Calculated properties

AlPO<sub>4</sub> in Cc, No. 9 was studied in r2SCAN0, where its theoretical least direct gap equals 8.72 eV, its density equals 2.42 g/cm³ and its energy above competing phases equals 13 meV/atom. In the lab, AlPO4 (berlinite, P3121) shows a density of 2.64 g/cm³ (natural crystal).
Within r2SCAN meta-GGA, matlockite (PbClF) is found to have a volume of 20.5 Å³ per atom. Experiment gives it a volume of 20.31 Å³/atom (diffraction).
YBO<sub>3</sub> in Cm, No. 8 (treated as non-magnetic) was studied in r2SCAN meta-GGA, where its shear modulus equals 90 GPa and its Young's modulus equals 228 GPa.
TlLuTe<sub>2</sub> in R-3m, No. 166 was studied in r2SCAN meta-GGA, where its net magnetic moment equals 0.00 μB per atom.
KCr5Se8 in C2/m was studied in r2SCAN meta-GGA, where its volume equals 21.8 Å³ per atom.
CoBeSi in P4/nmm, No. 129 was studied in r2SCAN meta-GGA, where its formation energy equals -0.20 eV per atom.
D022 VPd<sub>3</sub> in I4/mmm, No. 139 was studied in DFT (PBE), where its formation energy equals -0.26 eV per atom.
MnAlO<sub>3</sub> in P-1, No. 2 was studied in r2SCAN+U, where its formation energy equals -2.66 eV per atom.
Within r2SCAN meta-GGA, Sc<sub>2</sub>MnOs in Fm-3m, No. 225 is found to have a formation energy of -0.33 eV per atom.
CsCl-type KI was studied in r2SCAN meta-GGA, where its density equals 3.48 g/cm³, its energy above competing phases equals 60 meV/atom and its cohesive energy equals 2.70 eV/atom. Experiment gives KI (B1, Fm-3m) a density of 3.13 g/cm³. Experiment gives KI (Fm-3m) a cohesive energy of 527 kJ/mol (heats of formation).
Within HSE06 hybrid DFT, Tl<sub>2</sub>S in P31m, No. 157 is found to have a theoretical band gap of 1.38 eV. When Tl2S (R-3) is measured, the band gap is 1.0 eV (approximate).
Within r2SCAN meta-GGA, CsNaCdO2 in C2/m is found to have a formation energy of -1.29 eV per atom.
Within r2SCAN meta-GGA, Si<sub>3</sub>TeO<sub>8</sub> in C2, No. 5 is found to have a volume of 15.3 Å³ per atom.
Bi<sub>2</sub>O<sub>3</sub> in C2/c, No. 15 was studied in r2SCAN+rVV10, where its density equals 8.96 g/cm³, its energy above competing phases equals 24 meV/atom and its cohesive energy equals 4.05 eV/atom. As measured, Bi2O3 (P21/c) has a cohesive energy of 1735.6 kJ/mol (298.15 K, enthalpy of atomisation at 298 K). As measured, Bi2O3 (α (bismite), P21/c) has a density of 9.371 g/cm³ (298 K, X-ray density).
ScNb7O12 in R3 was studied in r2SCAN meta-GGA, where its density equals 5.40 g/cm³, its energy above competing phases equals 0 meV/atom and its cohesive energy equals 6.92 eV/atom.
K<sub>2</sub>HgI<sub>4</sub> in P2<sub>1</sub>, No. 4 was studied in r2SCAN+rVV10, where its volume equals 41.4 Å³ per atom. Measurements on K2HgI4 (P31c) find a volume of 63.02 Å³/atom (diffraction).
Within r2SCAN meta-GGA, CoVO(PO<sub>4</sub>) in C2/c, No. 15 is found to have a theoretical least direct gap of 0.43 eV.
CaBeAsH in P3m1 was studied in r2SCAN+rVV10, where its volume equals 14.4 Å³ per atom.
Fe2VO4 in Imma (transition: Curie) was studied in r2SCAN+U fit to orders, Monte Carlo, where its Curie temperature by the fit to orders equals 376 K. Experimentally, Fe2VO4 (spinel, Fd-3m) has a Curie temperature of 458 K.
LiMn2AsO6 in P1 was studied in r2SCAN+U, where its density equals 4.78 g/cm³ and its energy above competing phases equals 28 meV/atom.
AgHS in P41 was studied in r2SCANh, where its theoretical least direct gap equals 2.86 eV, its density equals 4.17 g/cm³ and its energy above competing phases equals -1 meV/atom.
Pd2Si in P-62m was studied in r2SCAN meta-GGA, where its density equals 9.45 g/cm³, its energy above competing phases equals -102 meV/atom, its cohesive energy equals 4.97 eV/atom and its states at Fermi level equals 0.19 per eV per atom. As measured, it has a density of 9.46 g/cm³ (hexagonal, large cell).
Within r2SCAN meta-GGA, Gd<sub>2</sub>O<sub>3</sub> in Pnma, No. 62 is found to have a largest atomic moment of 6.87 μB, a magnetisation of 0.00 T and a lead of parallel spins over the best other order of -4 meV per magnetic atom.
MnAuF<sub>5</sub> in P-1, No. 2 was studied in r2SCAN+U, where its formation energy equals -1.99 eV per atom.